DFT results

At the r2SCAN+rVV10 level, hexagonal perovskite Ba$_5$Nb$_4$O$_{15}$ shows an enthalpy of formation of -3.28 eV atom⁻¹. At the r²SCAN level, N$_3$ScZr$_2$(10$\bar{1}$3) surface (space group P$\bar{3}$m1, trigonal) shows a WF of 2.28 eV. At the the bands' velocities (r2SCAN, with PBEsol's spin-orbit correction) level, Be$_2$Mo$_2$Ta (space group P4/mbm, tetragonal) shows a Drude plasma frequency from r2SCAN, SOC-corrected where applicable of 4.05 eV. At the strained cells' stresses (r2SCAN) level, Sr2ZnGe2O7 (space group P-421m) shows an AMSET input longitudinal modulus of 138 GPa. At the Boltzmann equation in r2SCAN level, Nd$_6$NpO$_{12}$ (space group R$\bar{3}$, rhombohedral) (remark: without scattering by spins) shows a ratio of maximum to minimum directional lattice thermal conductivity at 300 K from the Boltzmann transport equation with the r2SCAN functional of 1.26, a lattice contribution to the thermal conductivity along the least conducting axis at 300 K, calculated by solving the BTE with the r²SCAN functional of 4.39 W/m-K and an average κ$_L$ (r2SCAN, 300 K) of 4.77 W/m-K. According to r²SCAN, Ag$_4$Se$_2$Te (space group P1, triclinic) has a G of 10 GPa and a Young's modulus of 28 GPa. Experiment gives In4Te3 (Pnnm) a formation enthalpy of -235.5 kJ/mol, or -0.3487 eV/atom (powder, 298.15 K, bomb calorimetry of the reaction with Te to InTe). At the GGA-PBEsol level, In$_4$Te$_3$ (tetraindium tritelluride) (space group Pnnm, orthorhombic) shows an enthalpy of formation of -0.25 eV atom⁻¹. At the G₀W₀@r2SCAN level, O$_7$Sc$_2$Ti$_2$ (space group Fd$\bar{3}$m, cubic) shows a G₀W₀ conduction-band complexity factor of 0.9, an electron effective mass m* from single-shot GW along the axis of smallest mass of 1.34 m₀, a G0W0 electron effective mass along the heaviest direction of 1.34 m₀, an assured G₀W₀ conduction-band complexity factor of 0.9 and an assured electron DOS mass m$_{de}$ from one-shot GW of 1.24 m₀. According to G₀W₀@r2SCAN, β-zinc molybdenum oxide has a computed lowest direct QP bandgap (G0W0, before subtracting the exciton binding energy) of 3.61 eV. At the r²SCAN level, the (130) surface of Pt3Ge2 (space group Cmcm) shows an E$_{surf}$ of 1.03 J/m². At the phonons alone in r2SCAN, at 300 K level, AlCa$_2$Cu$_3$Ge$_4$ (space group C222, orthorhombic) shows a r2SCAN electron mean free path at 300 K of 16.5 nm. At the r²SCAN level, Au$_2$Bi$_2$Ca$_3$(041) surface (space group Cmmm, orthorhombic) shows an E$_{surf}$ of 0.66 J/m². At the AMSET without the carriers' screening of phonons (r2SCAN's bands fitted to HSE06's, with spin-orbit coupling) level, spinel Sc$_2$Se$_4$Zn shows an AMSET electron drift mobility at T = 600 K of 51 cm² V⁻¹ s⁻¹, a (S²σ)_max (n-type, T = 600 K, AMSET) of 4.0 μW/(cm K²), a Seebeck coefficient calculated with AMSET at 600 K and an electron concentration of 10¹⁹ cm⁻³ of -216 μV/K, a maximum n-type thermoelectric figure of merit at 600 K for an assumed κ$_L$ of 0.19, an AMSET-calculated n-type mobility at 600 K along the axis with the second-highest mobility of 51 cm² V⁻¹ s⁻¹ and a Fröhlich scattering rate for electrons in the pristine material at 600 K of 119.3 per ps. At the r2SCAN+DMFT at 600 K with a fixed double counting, paramagnetic, with an assumed rate for phonons level, MnPt$_2$Si (space group Cmcm, orthorhombic) shows a DMFT-calculated dc resistivity in the PM phase at 600 K of 147 μΩ-cm and a DMFT thermopower in the paramagnetic state at 600 K of 11 μV/K. According to r²SCAN, the (001) surface of Cd11In (space group Amm2) has an E$_{surf}$ of 0.56 J/m². At the derived from Eliashberg theory (on r2SCAN's linear response, with PBEsol's spin-orbit correction) level, Au$_3$In$_3$Sr (space group Pmmn, orthorhombic) shows a μ₀H_c(0 K) of 2 mT. At the r2SCAN+rVV10 level, Sb$_2$Sn$_2$Te$_5$ (space group P$\bar{3}$m1, trigonal) shows a bulk modulus B$_0$ of 36 GPa. According to r²SCAN, B$_2$MnTi$_2$ (space group P4/mbm, tetragonal) has a net magnetization of 0.00 μ_B/atom. At the r2SCAN+rVV10 level, Sr4GeI4 (space group C2/m) shows an enthalpy of formation of -1.57 eV atom⁻¹. At the GGA-PBEsol level, Bi$_2$Ca$_4$O$_9$ (space group P$\bar{3}$c1, trigonal) (temperature: 300, grain: 20) shows a PBEsol phonon thermal conductivity in the c direction at 300 K from the Boltzmann transport equation of 4.90 W/m-K. At the r²SCAN level, Ge$_3$O$_{20}$Ti$_7$ (space group Cmmm, orthorhombic) shows a net magnetization of 0.00 μ_B/atom. According to r2SCANh, alpha-PbO2-type GeO2 (space group Pbcn) has a net magnetization of 0.00 μ_B/atom. According to G₀W₀@r2SCAN, KVO$_3$ (potassium vanadium trioxide) (space group Pbcm, orthorhombic) has a computed G0W0+SOC direct band gap of 5.83 eV and a computed energy of the minimum direct gap above E$_g$ in G₀W₀ with SO coupling of 0.02 eV. According to r²SCAN, DyPtSn (space group P$\bar{6}$2m, hexagonal) (remark: 4f moments left out) has a net magnetization of 0.00 μ_B/atom.